Calculated properties

- CsHg3Bi intermetallic in No. 107, (105) facet: r2SCAN+rVV10 γ_surf 0.40 J/m^2
- wolframite-type magnesium tungstate in No. 13: r2SCAN's bands fitted to HSE06's (with spin-orbit coupling) band-gap energy of the bands employed, from HSE06 with spin-orbit coupling (SOC) 4.94 eV
- yttrium nickel sulfide (Y5NiS4) in No. 12, (101) facet, spin-restricted: DFT (r2SCAN) γ_surf 0.81 J/m^2
- cubic gallium arsenide: HSEsol total (electronic + ionic) dielectric constant 12.7; vs experimental value: static permittivity 13.2 (zincblende, 300 K)
- calcium beryllium nitride (CaBe2N2) in No. 140: DD-r2SCANH energy by which the lowest direct gap exceeds the band gap with the DD-r2SCANH functional 0.11 eV
- KSnAs in P63mc: r2SCAN+rVV10 lattice contribution to the thermal conductivity along a at 300 K (Boltzmann transport, r2SCAN functional) 4.06 W/mK, lattice contribution to the thermal conductivity along b at 300 K (Boltzmann transport, r2SCAN meta-GGA) 4.06 W/mK, lattice thermal conductivity κ_L in the c direction at 300 K from the phonon BTE with the r2SCAN functional 2.19 W/mK, phonon mean free path at 50% cumulative lattice thermal conductivity at 300 K (BTE, r2SCAN) 28.3 nm, isotopically pure average lattice thermal conductivity at 300 K (r2SCAN, BTE) 3.49 W/mK, proportion of heat-carrying phonon scattering due to four-phonon interactions in an r2SCAN BTE calculation at 300 K 11.9 %
- Zr4ZnGa3 intermetallic in No. 44: DFT (r2SCAN) shear modulus 69 GPa, modulus of elasticity 173 GPa
- pyrochlore lanthanum stannate, temperature: 300, grain: 20, mass of: La, mass: 24.3: Boltzmann equation in the hybrid HSE06, with La's mass set to 24.3 orientationally averaged κ_ph at T = 300 K from the BTE with HSE06 force constants and an artificial mass for one element 7.59 W/mK, κ_L along the highest-κ_L direction with one element's mass modified (BTE, HSE06, 300 K) 7.59 W/mK, smallest eigenvalue of κ_lat (HSE06, phonon BTE, T = 300 K, one element's mass altered) 7.59 W/mK, ratio of maximum to minimum directional lattice thermal conductivity at 300 K from the Boltzmann transport equation with HSE06 and a modified atomic mass for one element 1.00, mean lattice thermal conductivity κ_l at 300 K from HSE06 Boltzmann transport, with all elements monoisotopic and one assigned a different mass 7.70 W/mK, average fractional linewidth Γ/ω at T = 300 K from the HSE06 phonon BTE with a fictitious mass for one atomic species 1.86 %
- lanthanum nickel zinc silicide (La2Ni4ZnSi3) in No. 99: r2SCAN with spin-orbit coupling r2SCAN+SOC band gap 0.00 eV
- strontium bismuth nitride (Sr3BiN) in No. 221, (211) facet: r2SCAN+rVV10 γ_surf 0.92 J/m^2
- Ga3AlP4 in I-42m: Boltzmann equation in the hybrid HSE06 wave-like tunneling fraction of κ_L at 300 K from the Boltzmann transport equation with HSE06 0.19 %, lattice thermal conductivity anisotropy ratio κ_max/κ_min at 300 K (BTE, HSE06) 1.01, smallest eigenvalue of the HSE06 κ_l tensor at 300 K 58.0 W/mK, HSE06 mean relative line width of the phonon modes at 300 K from the Peierls-Boltzmann equation 0.58 %, average lattice thermal conductivity at 300 K from the Boltzmann transport equation (HSE06) 58.25 W/mK
- calcium manganese oxide (Ca6MnO8) in No. 225: DFT (r2SCAN) (remark: with a line 93% as strong at 363 cm⁻¹) strongest IR peak position 312 cm-1
- GeO2 in P-31m: r2SCAN+U shear modulus 152 GPa, modulus of elasticity 381 GPa; vs experimental value: GeO2 (amorphous): Young's modulus 43 GPa; GeO2 (tetragonal, P42/mnm): shear modulus 150 GPa (isotropic average)
- Zr2GeTe(01-18) in No. 160: DFT (r2SCAN) γ_surf 1.05 J/m^2
- indium aluminum antimonide (InAlSb2) in No. 115: r2SCAN+rVV10 ρ 5.04 g cm⁻³, E_hull (compound itself excluded from the hull) 8 meV/atom, cohesion energy 3.21 eV atom⁻¹
- bismuth indium oxide (BiInO2) in No. 194: r2SCAN+rVV10 ρ 8.90 g cm⁻³, E_hull (compound itself excluded from the hull) 59 meV/atom, cohesion energy 4.14 eV atom⁻¹, DOS(E_F) 0.13 per eV per atom
- tantalum nickel sulfide (Ta2Ni3S8) in No. 55, (120) facet, spin-restricted: DFT (r2SCAN) (remark: may be polar) γ_surf 0.28 J/m^2
- Co5Ni in C2/m: DFT (r2SCAN) net magnetic moment μ 1.65 μB per atom
- AgGa3As2Se2 in P-4m2: DFT (r2SCAN) incompressibility 64 GPa
- Ca13Pr2 intermetallic in No. 2: DFT (r2SCAN) enthalpy of formation 0.03 eV atom⁻¹
- Al2SbAs in I-42d: r2SCAN+rVV10 shear modulus 38 GPa, modulus of elasticity 95 GPa
- CuAlSiO4 in R3c: DFT (r2SCAN) calculated band gap 1.79 eV
- Mg2ZrSn intermetallic in No. 225: DFT (r2SCAN) ω_p,mid/ω_p,max (principal values) 1, solar-weighted absorptance of a planar surface 32 %, visible light transmission (VLT) at 10 nm film thickness 30 %, −ε_1/ε_2 at 633 nm 0.92, R at 633 nm 71 %, ΔR between polarizations at 633 nm 0 points
- Be2Ge2AsP3 in No. 5: r2SCANh calculated band gap 1.52 eV
- InSiS3 in No. 162: r2SCAN+rVV10 ρ 3.63 g cm⁻³, E_hull (compound itself excluded from the hull) -1 meV/atom, cohesion energy 4.07 eV atom⁻¹
- CdBeSe2 in I-42d, temperature: 300: DFT (r2SCAN) lattice thermal conductivity κ_L in the c direction at 300 K from the phonon BTE with the r2SCAN functional 6.29 W/mK
- V2ZnC in P63/mmc: DFT (r2SCAN) Drude plasma frequency calculated with r2SCAN 2.23 eV, electrical resistivity of a square nanowire 8 nm wide at 300 K (r2SCAN) 84.6 uOhm cm, phonon-limited resistivity at 77 K from the Ziman formula (r2SCAN) 6.60 uOhm cm, r2SCAN Drude scattering time τ at 300 K 17.3 fs, temperature coefficient of the phonon-limited resistivity at 300 K in r2SCAN 0.405 % per K, ρ_max/ρ_min over crystal directions in r2SCAN 1.05
- Cu2MgGeSe4 in No. 121: AMSET without the carriers' screening of phonons (r2SCAN's bands fitted to HSE06's, with spin-orbit coupling) polar optical phonon (POP) fraction of intrinsic electron scattering at 600 K 92 %, AMSET n-type PF_best/PF_worst at 600 K and the optimal doping for the best axis 1.1, AMSET power factor at 600 K and optimal electron doping along the most favourable axis 8.5 μW/(cm K²), electrical conductivity σ calculated with AMSET for 10¹⁹ cm⁻³ electron doping at 600 K 283 S/cm, μ_n from AMSET at 600 K and 10¹⁹ electrons/cm³ 176 cm2/V·s
- rubidium lithium oxide (RbLiO) in No. 62: DFT (r2SCAN) volume per atom 16.9 Å3/atom; vs experimental value: volume 17.11 Å³/atom (diffraction)
- LaScPd in P4/nmm: DFT (r2SCAN) net magnetic moment μ 0.00 μB per atom
- Nb2MoOs in Fm-3m: Eliashberg theory (on r2SCAN's linear response, with PBEsol's spin-orbit correction) Sommerfeld coefficient γ (r2SCAN, SOC-corrected where applicable) 4.14 mJ/(mol K²), anisotropic Migdal–Eliashberg critical temperature T_c (r²SCAN, SOC-corrected where applicable) 0.0 K, λ_ep (r2SCAN, with any SOC correction) 0.22, superconducting critical temperature T_c (isotropic Migdal–Eliashberg, r2SCAN, with any spin–orbit coupling correction) 0.0 K, λ⟨ω²⟩ 137 meV², logarithmic moment ω_log of the Eliashberg spectral function at the r2SCAN level, after any spin-orbit correction 22.9 meV
- tetraarsenic triselenide (As4Se3) in No. 62: r2SCAN+D4 (remark: with a line 88% as strong at 247 cm⁻¹) frequency of the most intense IR-active mode 239 cm-1